Task: estimate the DFT (PBEsol) result for B2 CsI.
Answer: Poisson's ratio (Voigt–Reuss–Hill average) 0.244, longitudinal wave speed cL in a polycrystal 2.225 km s⁻¹, S-wave velocity of the polycrystalline material 1.294 km s⁻¹ and ΘD (elastic) 119.5 K
Experimentally, CsI (Pm-3m) has a Poisson's ratio of 0.255 (298 K, adiabatic, Hill average of single-crystal elastic constants, ultrasonic), a longitudinal speed of sound of 2.212 km/s (CsCl structure, polycrystal, derived from elastic constants and density, VRH average), a transverse speed of sound of 1.276 km/s (CsCl type, 286 K, Hill average from single-crystal constants, ultrasonic pulse) and a Debye temperature of 102 K (from measurements near half the Debye temperature).

Task: estimate the PET-MAD-S 1.6 (machine-learned potential) result for wurtzite ZnSe (P63mc) (remark: without LO-TO splitting).
Answer: highest phonon wavenumber at q = 0 (without LO–TO splitting) 208 1/cm
Experiment gives ZnSe (zinc blende, F-43m) a highest zone-centre phonon of 205 cm⁻¹ (powder, 300 K, Raman scattering).

Q: What does BLYP give for Cd3HgS4 (cadmium mercury sulfide) (Cmmm) (remark: doubtful: it includes the strain energy of another functional's geometry)?
A: The formation energy is -0.40 eV/atom.

Task: estimate the GW (G0W0@PBE) result for MgLa2O4 (magnesium lanthanum oxide) (I4/mmm).
Answer: computed min. direct gap 4.160 eV

Task: estimate the DFT (PBE) result for SrF2 (strontium fluoride) (Pnma) (applied [001]–[010] shear of +3.6%).
Answer: static relative permittivity 11.2
Measurements on unstrained SrF2 (Fm-3m) find a static permittivity of 6.5 (300 K, at 500 Hz-100 GHz).

Task: estimate the PBE+D3(BJ) result for MoReSe4 (molybdenum rhenium selenide) (P21/m).
Answer: unit-cell parameter a 5.896 Å, length of lattice vector b 3.263 Å, length of lattice vector c 12.57 Å, crystal density 8.256 g/cm3, average nearest-neighbor distance ⟨dNN⟩ 2.516 Å and angle between the a and c axes of the conventional cell 95.89 degrees

Q: What does DFT (PBE) give for the Al-Mn-Ag compound Al2MnAg (P4/mmm)?
A: The net magnetization is 0.50 μB per atom.

Task: estimate the PET-OMat-S (machine-learned potential) result for MgCoO2 (magnesium cobalt oxide) (Pmc21) (biaxially strained by -0.75% in the (001) plane).
Answer: mean atomic volume 12.2 Å^3/atom

Task: estimate the SevenNet-0 (machine-learned potential) result for Zn4SSeTe2 (Pm).
Answer: mean atomic volume 25.7 Å^3/atom

Task: estimate the SevenNet-l3i5 (machine-learned potential) result for KTa3O8 (potassium tantalum oxide) (Pmmn).
Answer: frequency of the lowest Γ-point optical mode (negative values denote imaginary frequencies) 46.92 1/cm

Q: What does DFT (PBEsol) give for hexagonal close-packed Os (+2.25% (0001) biaxial strain, out-of-plane dimension fixed)?
A: The frequency of the lowest Γ-point optical mode (negative values denote imaginary frequencies) is 161.0 1/cm.

Q: What does DFT (PBE) give for Nb (Im-3m)?
A: The crystal density is 8.557 g/cm3, the average nearest-neighbor distance ⟨dNN⟩ is 2.861 Å, the unit-cell parameter a is 3.304 Å and the average distance from the Nb site to its 8 nearest neighbors is 2.861 Å.
When it is measured, the density is 8.57 g/cm³ (at STP) and a = 3.301 Å (cubic).

Q: What does DFT (PBEsol) give for the Ta-Mo-Co compound Ta2MoCo9 (R-3m) (ε_[0001] = +0.8%, uniaxial)?
A: The mean atomic volume is 11.4 Å^3/atom.

Task: estimate the DFT-LDA result for cubic perovskite BaTiO3.
Answer: average high-frequency dielectric constant 6.807, isotropically averaged refractive index n(λ → ∞) 2.609 and birefringence (ne − no) 0.000
Measurements on it find a refractive index of 2.4 (cubic, single crystal, approximate, above Curie point, interferometry). Measurements on BaTiO3 (P4mm) find an electronic permittivity of 5.8 (square of refractive index). Measurements on BaTiO3 (tetragonal, P4mm) find a size of the birefringence of 0.055 (single crystal, at 589 nm, 298 K).

Task: estimate the DFT (PBE) result for Ta2Si (tantalum silicide) (I4/mcm) (biaxially strained by -1.5% in the (100) plane).
Answer: average DOS within approximately ±0.2 eV of the Fermi level 0.545 states/eV per atom

Task: estimate the DFT (PBEsol) result for ScInAl4N6 (scandium indium aluminum nitride) (Cm) (biaxially strained by +0.75% in the (010) plane).
Answer: distance from nitrogen to the furthest atom in its first coordination sphere 2.191 Å and ε⊥ (normal to the (010) plane) -0.599 %

Q: What does GLLB-SC give for In2AlP2As (Imm2) (ε_[010] = -1%, uniaxial)?
A: The hole conductivity effective mass (directional harmonic mean) is 0.237 m0.

Q: What does DFT (PBEsol) give for the Rh-Co compound Rh3Co7 (P3m1) (biaxially strained by -1% in the (0001) plane)?
A: The unit-cell parameter a is 2.538 Å, the length of lattice vector c is 20.36 Å, the crystal density is 10.54 g/cm3, the average nearest-neighbor distance ⟨dNN⟩ is 2.468 Å, the shortest Rh–neighbor distance in the first coordination shell is 2.538 Å and the distance from rhodium to the furthest atom in its first coordination sphere is 2.710 Å.

Q: What does DFT (r2SCAN) give for CSi3 (P3m1)?
A: The unit-cell parameter a is 3.415 Å, the length of lattice vector c is 11.69 Å, the crystal density is 2.709 g/cm3, the average nearest-neighbor distance ⟨dNN⟩ is 2.024 Å, the shortest Si–neighbor distance in the first coordination shell is 1.905 Å and the distance from silicon to the furthest atom in its first coordination sphere is 2.347 Å.

Q: What does DFT (PBEsol) give for HfTi6C2N5 (R3m) (biaxially strained by -2.4% in the (0001) plane)?
A: The unit-cell parameter a is 2.954 Å, the length of lattice vector c is 52.66 Å, the crystal density is 7.005 g/cm3, the average nearest-neighbor distance ⟨dNN⟩ is 2.102 Å, the shortest Hf–neighbor distance in the first coordination shell is 2.183 Å and the distance from hafnium to the furthest atom in its first coordination sphere is 2.194 Å.

Q: What does DFT (PBE) give for Cd7SSe2Te4 (Cm) (+0.8% biaxial strain in the (001) plane)?
A: The distance from sulfur to the furthest atom in its first coordination sphere is 2.656 Å and the ε⊥ (normal to the (001) plane) is -1.056 %.

Q: What does BLYP give for HfZrN2 (hafnium zirconium nitride) (P4/mmm)?
A: The frequency of the lowest Γ-point optical mode (negative values denote imaginary frequencies) is 166.2 1/cm.

Task: estimate the PBE+D3(BJ) result for Mo3ReS8 (molybdenum rhenium sulfide) (Pmm2) (+2% (010) biaxial strain, out-of-plane dimension fixed).
Answer: average nearest-neighbor distance ⟨dNN⟩ 2.401 Å, shortest Mo–neighbor distance in the first coordination shell 2.402 Å and distance from molybdenum to the furthest atom in its first coordination sphere 2.449 Å

Q: What does RPBE give for Mn3ZnC (manganese zinc carbide) (Pm-3m) (spin-polarized, FM) (remark: doubtful: it includes the strain energy of another functional's geometry)?
A: The formation energy is -0.08 eV/atom.